Computed values

the Li2CdGe (331) surface (F-43m) was studied in r2SCAN meta-GGA, where its surface energy equals 0.69 J/m². Li3SrAlTe4 (P-43m) was studied in r²SCAN with independent particles and HSE06's gap, where its electronic contribution to the relative permittivity at the independent-particle level equals 4.78, its Abbe's number equals 11.5, its difference in optical absorption threshold between polarizations equals 0.00 eV, its theoretical maximum solar cell efficiency for a film 500 nm thick equals 2.7 % and its linear absorption coefficient at a wavelength of 589 nm equals 0.00 per μm. L11 PtCu (R-3m) was studied in r2SCAN meta-GGA, where its volume equals 13.7 A^3/atom. Within r2SCAN meta-GGA, PbHfF6 (Cmme) is found to have a crystal density of 7.42 g/cm^3, a decomposition energy (negative if stable) of -14 meV/atom and an E_coh per atom of 5.35 eV per atom. CaPbO3 (calcium metaplumbate) (Cmcm) was studied in r2SCAN meta-GGA, where its volume equals 13.3 A^3/atom. Within r²SCAN+rVV10, In2SiS4 (I222) is found to have a crystal density of 3.53 g/cm^3, a decomposition energy (negative if stable) of 74 meV/atom and an E_coh per atom of 3.86 eV per atom. Within r²SCAN+rVV10, BaSnP2Se6 (P21) is found to have a crystal density of 4.78 g/cm^3, a decomposition energy (negative if stable) of 14 meV/atom and an E_coh per atom of 3.65 eV per atom. Ti4CuGe (I422) was studied in r2SCAN meta-GGA, where its magnetic moment equals 0.00 μ_B/atom. Within optB86b-vdW, AgTiOF3 (Pc) is found to have a magnetic moment of 0.00 μ_B/atom. Hf5H3 (R-3m) was studied in r2SCAN meta-GGA, where its volume equals 14.8 A^3/atom. CoBe4 (P-3m1) was studied in r2SCAN meta-GGA (remark: the magnetic order is undecided), where its magnetic moment equals 0.35 μ_B/atom. Within r²SCAN's bands with HSE06's correction to the gap (with spin-orbit coupling), Tl3NbTe4 (I-43m) (temperature: 600, doping: 21) is found to have a calculated band gap with SOC (negative for band overlap) of 1.60 eV. monoclinic chlorate of potash (P21/m) was studied in r²SCAN+rVV10, where its crystal density equals 2.50 g/cm^3, its decomposition energy (negative if stable) equals 87 meV/atom and its E_coh per atom equals 3.03 eV per atom. Measurements on KClO3 (P21/m) find a density of 2.32 g/cm³ (monoclinic, specific gravity). Within r2SCAN meta-GGA, La2YbRh2 (Cmmm) (remark: the magnetic order is undecided) is found to have a maximum local magnetic moment of 0.22 μB, a saturation magnetization of 0.00 T, an unsigned degree of spin polarisation at EF of 0.0 % and an energy of the lowest non-ferromagnetic order relative to the ferromagnetic state of -1 meV per magnetic atom. Within r2SCAN meta-GGA, ScNiOsH6 (F-43m) is found to have a magnetic moment of 0.00 μ_B/atom. Within r²SCAN+U, Li4MoO5 (P-1) is found to have a volume of 8.8 A^3/atom. Experiment gives Li4MoO5 (P-1) a volume of 8.91 Å³/atom (diffraction). Ta2O5 (C2/m) was studied in r²SCAN+rVV10, where its crystal density equals 7.63 g/cm^3 and its E_coh per atom equals 7.52 eV per atom. Experimentally, Ta2O5 (phase not stated) has a cohesive energy of 7.16 eV per atom (atomization enthalpy at 298 K, from measured heats, thermochemical cycle). Experimentally, Ta2O5 (α, tetragonal) has a density of 8.53 g/cm³ (X-ray). Within r²SCAN, of the electrons alone, at long wavelengths, NaCdPO4 (Pnma) is found to have a double refraction of 0.037 and a n of 1.668. Na2ThSb2 (P-3m1) was studied in HSE06 hybrid DFT, where its calculated smallest valence-to-conduction band separation at the same k-point equals 1.60 eV. Hg3GaSn2F9 (P-1) was studied in HSE06 hybrid DFT, where its calculated smallest valence-to-conduction band separation at the same k-point equals 2.63 eV. Within PBEsol, at 300 K with vibrations, Yb2Ag7 (Cmcm) is found to have a PBEsol volume at room temperature including vibrational effects of 19.75 A^3/atom. Within r²SCAN+rVV10, Pb2ZrTiO6 (PZT 50/50) (P4mm) is found to have a magnetic moment of 0.00 μ_B/atom. Within r2SCAN meta-GGA, HfTaTc (Cmcm) is found to have a volume of 17.6 A^3/atom. Ac2MgO4 (I4/mmm) was studied in r2SCAN meta-GGA, where its E_f equals -3.41 eV per atom.